Computed values

PtS (space group P42/mmc), Rh substituting for Pt, 1 in 16; r²SCAN; cell spin magnetic moment: 1 μ_B; largest single-site spin moment (m_max): 0.624 μ_B
H6CdI2C2N2O2 (space group P-1, triclinic), phosphorus atom occupying a carbon lattice site, 1 out of 4; DFT-LDA; calculated E_gap (HOMO-LUMO): 0.491 eV
CaNi4Ge6 (space group I-42m, tetragonal), (001) surface, 4.4 Å thick film; r²SCAN+rVV10; work function: 4.6 eV
MoMnGaC (space group P-3m1), (11-20) surface, 5.9 Å film; HSE; work function: 4.0 eV
chalcopyrite ZnSnAs2; SOGGA11; enthalpy of formation: -0.1 eV per atom [experiment: formation enthalpy = -58.6 kJ/mol]
SrMg4Ge3 (space group P4/mmm, tetragonal), potassium atom occupying a strontium lattice site, 1 out of 4; GGA-PBEsol; substitutional energy: 1.2 eV
orthorhombic InS (space group Pnnm, orthorhombic); GGA-PBEsol; cell length a: 4.373 Å; cell parameter along the b axis: 10.68 Å; c lattice constant: 3.951 Å [experiment: a = 4.451, b = 10.65, c = 3.946 Å (orthorhombic, single crystal, 275 K, single-crystal X-ray diffraction, on the paper's own axes)]
Sr2MgAl7 (space group P-4m2, tetragonal), silicon atom occupying an aluminum lattice site (site 3 of 5), 1 out of 28; PET-OMAD-S (machine-learned potential); substitutional energy: 0.1 eV